Benchmark for MgCr2O4 (I41/amd)

Volume
- calculated, r2SCAN: 10.33 Å³/atom
- calculated, PBE: 10.54 Å³/atom
- calculated, PBEsol: 10.17 Å³/atom
- calculated, PBE+U: 10.85 Å³/atom
- expt.: 10.31 Å³/atom (diffraction)

Lattice constant a
- calculated, r2SCAN: 5.925 Å
- calculated, PBEsol: 5.927 Å
- calculated, PBE+U: 6.005 Å
- calculated, PBE: 5.977 Å
- expt.: 5.894 Å (5.7 K, synchrotron X-ray powder diffraction)

Lattice constant c
- calculated, PBEsol: 8.106 Å
- calculated, PBE: 8.264 Å
- calculated, r2SCAN: 8.258 Å
- calculated, PBE+U: 8.424 Å
- expt.: 8.315 Å (5.7 K, synchrotron X-ray powder diffraction)